Simulation summary

Compound; Symmetry; Case; Theory; Remark; Volume [Å³/atom]; measured
SrBiFeNbO6; R3; -0.75% biaxial strain in the (0001) plane; hybrid DFT (HSE06); -; 13.2; -
TaSi5CGe5; P3m1; -; DFT (r2SCAN); -; 19.9; -
Ti3Co4; I4/mmm; -; AM05; -; 12.5; -
Ta-Ru compound TaRu8; I4/mmm; -0.5% uniaxial strain along [001]; DFT (r2SCAN); -; 14.1; -
niobium dioxide; C2/m; -; hybrid DFT (HSE06); -; 13.4; NbO2 (I41/a): volume = 11.69 Å³/atom (diffraction)
Fe-Co-Pt-Pd compound FeCoPtPd; Pmmm; -; EAM (force field); -; 13.0; -
high quartz (silica); -; -; DFT (LDA); -; 13.6; volume = 13.23 Å³/atom (diffraction)
SiH3F2NOS; P-1; at 0.5 GPa; rVV10; -; 12.7; -
magnesium orthosilicate; C2/m; -; DFT (LDA); -; 8.9; Mg2SiO4 (Pnma): volume = 10.37 Å³/atom (diffraction)
Ga2SSe2; P-3m1; -; rev-vdW-DF2; -; 21.4; -
SrFeAlSe4; P4/nbm; at 1 GPa; DFT (PBEsol); -; 24.8; -
CsH5P2O8; P-1; +3% biaxial strain in the (100) plane; PET-OMat-S+D3(BJ) (machine-learned potential); -; 12.6; unstrained CsH5P2O8 (P-1): volume = 12.22 Å³/atom (diffraction)
Hf-Pd-Ni-Ga compound HfPdNiGa; F-43m; -; MACE-MPA-0 (machine-learned potential); -; 15.4; -
TaNb6WC4; P3m1; -1% biaxial strain in the (0001) plane; DFT (r2SCAN); -; 13.7; -
TaMnSe5 (tantalum manganese selenide); P2_1/m; spins alternating (010) planes; r2SCAN+rVV10; -; 22.0; -
In8P7As; Fmm2; -; MACE-MPA-0+D3(BJ) (machine-learned potential); -; 26.2; -
Sc-Ni-Cu compound Sc3Ni2Cu; P-3m1; -; hybrid DFT (HSE06); -; 16.2; -
Pd-Ni-Sn compound PdNiSn; P4/nmm; -; DFT (r2SCAN); -; 15.9; -
In3GaSb4 (indium gallium antimonide); R-3m; -; DFT (PBEsol); -; 26.4; -
Mo2SnGe (molybdenum tin germanide); R3m; -; DFT (r2SCAN); -; 17.1; -
Nb4Mo3Ru; Pmmm; +1% biaxial strain in the (001) plane; DFT (r2SCAN); -; 16.6; -
InGa2Sc3N6; Amm2; -1% biaxial strain in the (001) plane; DFT (PBEsol); -; 12.6; -
V-Fe-Pt compound V2Fe3Pt3; Pmmm; -; DFT (PBEsol); doubtful; 13.0; -
ZrRuSi (zirconium ruthenium silicide); P-62m; -; PET-MAD-S 1.6 (machine-learned potential); -; 15.9; volume = 15.78 Å³/atom (diffraction)